Simulation summary

At the rigid-ion Morse (force field) level, Mg3ZnGe2O8 in R-3m shows an isotropic shear modulus μ (Hill approximation) of 86.42 GPa, a Young's modulus (Voigt–Reuss–Hill average) of 222.3 GPa, a largest normal-mode wavenumber at the simulation cell's Brillouin-zone center of 880.8 cm-1, an energy of mixing ΔE_mix (reference states: Mg2GeO4 and Zn2GeO4, both in space group Fd-3m) of 0.852 meV atom⁻¹, a ν (Hill average) of 0.286 and a polycrystalline longitudinal sound velocity of 7.796 km s⁻¹. At the DFT (PBEsol) level, Cu5Ga in Cmmm shows an enthalpy of formation of -0.08 eV/atom. At the DFT (r2SCAN) level, Pt2AuHg3 in P4/mmm (3 GPa) (remark: without LO-TO splitting) shows a highest-frequency Γ mode without LO–TO splitting of 145 cm-1. At the hybrid DFT (HSE06) level, delafossite AgInO2 in R-3m shows a calculated band-gap energy of 1.62 eV. Experimentally, it has a band gap of 2.1 eV (3-layer polytype, powder, diffuse reflectance). At the AM05 level, YCuOSe in P4/nmm (at 5 GPa) (remark: without LO-TO splitting) shows a highest-frequency Γ mode without LO–TO splitting of 545 cm-1. According to PET-MAD-S 1.6+D3(BJ) (machine-learned potential), AsSeCl in P3m1 has an isotropic shear modulus μ (Hill approximation) of 19.30 GPa, a Young's modulus (Voigt–Reuss–Hill average) of 47.59 GPa, an elastic stiffness coefficient c11 of 80.21 GPa, an elastic stiffness coefficient c12 of 21.87 GPa, an elastic stiffness coefficient c13 of 12.13 GPa and an elastic stiffness coefficient c33 of 36.78 GPa. At the hybrid DFT (HSE06) level, BaZnGa in C2/m (remark: doubtful: it relaxed to a cell whose proportions differ from the given one's by over 8%) shows a volume per atom of 27.3 Å^3/atom. According to DFT (PBEsol), Gd3ScO in Pm-3m (remark: not the ground state) has a lattice constant a of 4.827 Å, a mass density of 7.866 g/cm^3, an average nearest-neighbor distance of 2.613 Å, a shortest center-to-vertex distance in the O coordination polyhedron of 2.413 Å and a maximum distance from O to its first-shell neighbors of 2.413 Å. According to r2SCAN-L, ZrNiCu4 in F-43m has a density of electronic states g(E) within roughly 0.2 eV on either side of the Fermi level of 0.423 states/eV per atom. At the HSE03 level, TiV4W in F-43m shows a density of electronic states g(E) within roughly 0.2 eV on either side of the Fermi level of 1.379 states/eV per atom. According to PET-OMat-S (machine-learned potential), CsNaMg2P2 in P4mm has an isotropic shear modulus μ (Hill approximation) of 11.30 GPa, a Young's modulus (Voigt–Reuss–Hill average) of 28.74 GPa, an elastic stiffness coefficient c11 of 64.29 GPa, an elastic stiffness coefficient c12 of 1.69 GPa, an elastic stiffness coefficient c13 of 9.58 GPa and an elastic stiffness coefficient c33 of 28.12 GPa. According to MS2, RbY2TlSe4 in P-6m2 has an enthalpy of formation of -1.67 eV/atom. At the rVV10 level, SbBiTeSe2 in Cm shows an enthalpy of formation of -0.24 eV/atom. At the LDA+SOC level, CoSnO2 in P63/mmc (on the lattice of CrSnO2) shows a density of electronic states g(E) within roughly 0.2 eV on either side of the Fermi level of 0.263 states/eV per atom. According to HSE06+D3, MgS in P4/nmm has a mass density of 2.296 g/cm^3, an average nearest-neighbor distance of 2.468 Å, a lattice constant a of 4.446 Å, a unit cell dimension c of 4.124 Å and a ⟨dNN⟩ (S site, 4-fold coordination) of 2.468 Å. When MgS (NaCl type, Fm-3m) is measured, the density is 2.66 g/cm³. According to DFT (r2SCAN), NaLiCuPS4 in I-4 ((001) biaxial strain, ε = -1.6%) has an E_strain of 1.299 meV atom⁻¹ and a mean in-plane stress (negative in compression) of -0.676 GPa. According to DFT (PBEsol), Na2PdH6 in Fm-3m has an elastic stiffness coefficient c44 of 16.94 GPa, a ν (Hill average) of 0.226, a polycrystalline longitudinal sound velocity of 4.021 km s⁻¹, a vt (polycrystal) of 2.393 km s⁻¹ and a Debye temperature derived from elastic moduli of 359.4 K. At the DFT (PBEsol) level, V4Mo3 in R-3m shows an elastic stiffness coefficient c33 of 304.8 GPa, an elastic stiffness coefficient c44 of 95.27 GPa, a ν (Hill average) of 0.366, a polycrystalline longitudinal sound velocity of 6.218 km s⁻¹, a vt (polycrystal) of 2.860 km s⁻¹ and a Debye temperature derived from elastic moduli of 399.4 K. According to PET-OMat-S (machine-learned potential), Pb2Sn2SeSTe2 in P2/m has an isotropic shear modulus μ (Hill approximation) of 21.68 GPa, a Young's modulus (Voigt–Reuss–Hill average) of 55.60 GPa, a largest normal-mode wavenumber at the simulation cell's Brillouin-zone center of 159.2 cm-1, a ν (Hill average) of 0.282, a polycrystalline longitudinal sound velocity of 3.226 km s⁻¹ and a vt (polycrystal) of 1.776 km s⁻¹. At the hybrid DFT (HSE06) level, Zr4O in Pm-3m shows an enthalpy of formation of -1.13 eV/atom. According to DFT (PBEsol), L12 TiPt3 in Pm-3m has a lowest zone-centre optic mode frequency (negative when imaginary) of 105.2 cm-1. At the HISS level, Fr5CuO2Te in P4/mmm shows a calculated band-gap energy of 1.92 eV. According to DSH+SOC, HfTiRuPtSb2 in Cc (uniaxial [010] strain of +1.6%) has a calculated minimum direct energy gap of 1.423 eV. According to r2SCAN+D3(BJ), fluorite-type SrCl2 in Fm-3m (uniaxial [110] strain of -1.6%) has a lowest zone-centre optic mode frequency (negative when imaginary) of 141.0 cm-1. According to r2SCAN+rVV10, hexagonal BN (2 GPa) has a volume per atom of 8.4 Å^3/atom. Measurements on BN (P63/mmc) at ambient pressure find a volume of 9.04 Å³/atom (diffraction). At the DFT (r2SCAN) level, LuCd in R-3m shows a lattice constant a of 5.163 Å, a unit cell dimension c of 6.316 Å, a mass density of 9.819 g/cm^3, an average nearest-neighbor distance of 3.158 Å and an average distance from Lu to its 8 nearest neighbors of 3.160 Å. At the vdW-DF-cx level, CsVTe3 in C2221 shows a density of electronic states g(E) within roughly 0.2 eV on either side of the Fermi level of 0.273 states/eV per atom. According to DFT (PBEsol), VNi2Ag in P4/mmm has a density of electronic states g(E) within roughly 0.2 eV on either side of the Fermi level of 0.979 states/eV per atom. According to r2SCAN50, Ag2TlInI4 in P2/m has a calculated band-gap energy of 4.33 eV. At the DFT-LDA level, Cu2CdSiS2Se2 in Fmm2 shows an electron effective mass m* of 0.13 m_e. According to HSE12s+SOC, Ti2Au2C in R-3m has a calculated band-gap energy of 0.00 eV. At the MACE-MPA-0 (machine-learned potential) level, LaNb2Al4 in I4/mmm (remark: without LO-TO splitting) shows a highest-frequency Γ mode without LO–TO splitting of 263 cm-1.